First-principles data

* In₂GaSb₂As [#44]: PET-OMAD-S (machine-learned potential) formation energy from the elements -0.11 eV atom⁻¹
* SiH [#164]: r²SCAN (remark: doubtful: it includes the strain energy of another functional's geometry) formation energy from the elements 0.04 eV atom⁻¹
* HfNbZr₂Ti₂N₆ [#38]: PET-MAD-S 1.6 (machine-learned potential) formation energy from the elements -1.80 eV atom⁻¹
* NiPdSi₂ [#31]: GGA-PBEsol formation energy from the elements -0.56 eV atom⁻¹
* Mg2Cd2HgSe5 [C2]: PET-OMat-S+D3(BJ) (machine-learned potential) formation energy from the elements -0.73 eV atom⁻¹
* Tl₄SeS₃ [#42]: optB86b-vdW (remark: doubtful: it includes the strain energy of another functional's geometry) formation energy from the elements -0.30 eV atom⁻¹
* full-Heusler FeCo₂Ge: GGA-PBEsol formation energy from the elements -0.19 eV atom⁻¹ [measured: formation enthalpy -46 kJ/mol (give or take 0.022, at 298 K, by direct synthesis calorimetry)]
* In₃Sb₃SeTe₈ [#8]: GGA-PBE (remark: doubtful: it includes the strain energy of another functional's geometry) formation energy from the elements -0.20 eV atom⁻¹
* MnP-type iridium monosilicide: MACE-MPA-0 (machine-learned potential) formation energy from the elements -0.71 eV atom⁻¹ [measured: formation enthalpy -134 kJ/mol (298 K)]
* GaNbS₂Se₂ [#6]: r²SCAN (remark: doubtful: it includes the strain energy of another functional's geometry) formation energy from the elements -0.72 eV atom⁻¹
* Mo₂SSe₃ [#10], sheet, 1 layer: PET-MAD-S 1.6+D3(BJ) (machine-learned potential) formation energy from the elements -0.75 eV atom⁻¹
* YSc₂In₂N₅ [#107]: GGA-PBE formation energy from the elements -0.93 eV atom⁻¹
* Al₆As₂PSb₃ [#8]: GGA-PBE formation energy from the elements -0.30 eV atom⁻¹
* Ta₂MoCo [#225]: GGA-PBEsol formation energy from the elements -0.13 eV atom⁻¹
* orthorhombic platinum silicide: r²SCAN (remark: doubtful: it includes the strain energy of another functional's geometry) formation energy from the elements -0.69 eV atom⁻¹ [measured: formation enthalpy -120 kJ/mol (298.15 K)]
* yttrium zirconate [#227]: SevenNet-l3i5 (machine-learned potential) formation energy from the elements -3.41 eV atom⁻¹ [measured: Y2Zr2O7 (Fm-3m): formation enthalpy -985.18 kcal/mol, or -3.8838 eV/atom (298 K)]
* minrecordite CaZnC₂O₆: LDA (remark: doubtful: it includes the strain energy of another functional's geometry) formation energy from the elements -2.13 eV atom⁻¹
* perovskite MgGeO3 [Pnma]: WC (remark: doubtful: it includes the strain energy of another functional's geometry) formation energy from the elements -2.14 eV atom⁻¹ [measured: MgGeO3 (phase not stated): formation enthalpy -1208.3 kJ/mol (298 K)]
* In₂GaSb₃ [#119]: PET-OMat-S (machine-learned potential) formation energy from the elements -0.11 eV atom⁻¹
* Zr₂WTiSe₈ [#10]: rev-vdW-DF2 formation energy from the elements -1.00 eV atom⁻¹
* SrMg [Pm-3m]: PET-OMAD-S (machine-learned potential) formation energy from the elements -0.06 eV atom⁻¹
* CuPt-ordered InAlP2 [R3m]: PBE+D3 (remark: doubtful: it includes the strain energy of another functional's geometry) formation energy from the elements -0.41 eV atom⁻¹
* 2H-tantalum disulfide, sheet, 1 layer: rVV10 formation energy from the elements -1.06 eV atom⁻¹
* In₄GaSb₅ [#160]: PET-OMAD-S (machine-learned potential) formation energy from the elements -0.07 eV atom⁻¹
* TiVTe₄ [#10], sheet, 1 layer: PBE+D3(BJ) formation energy from the elements -0.34 eV atom⁻¹
* Pd₄Te₃S₅ [#146]: MACE-MPA-0 (machine-learned potential) formation energy from the elements -0.22 eV atom⁻¹
* Ta₂WCN₂ [#38]: vdW-DF (remark: doubtful: it includes the strain energy of another functional's geometry) formation energy from the elements -0.91 eV atom⁻¹
* paraelectric lithium tantalate: GGA-PBE formation energy from the elements -2.70 eV atom⁻¹ [measured: LiTaO3 (hexagonal, R3c): formation enthalpy -1419.2 kJ/mol, or -2.9418 eV/atom (298 K)]
* La₂WO₆ [#148]: r²SCAN (remark: doubtful: it includes the strain energy of another functional's geometry) formation energy from the elements -3.11 eV atom⁻¹ [measured: La2WO6 (phase not stated): formation enthalpy -2807 kJ/mol, or -3.233 eV/atom]
* zinc tin nitride [#160]: GGA-PBE formation energy from the elements 0.16 eV atom⁻¹
* TiGeO₄ [#65]: GGA-PBE formation energy from the elements -2.25 eV atom⁻¹
* C40 niobium digermanide: r²SCAN+rVV10 (remark: doubtful: it includes the strain energy of another functional's geometry) formation energy from the elements -0.36 eV atom⁻¹ [measured: formation enthalpy -20.8 kcal/mol, or -0.301 eV/atom (298 K)]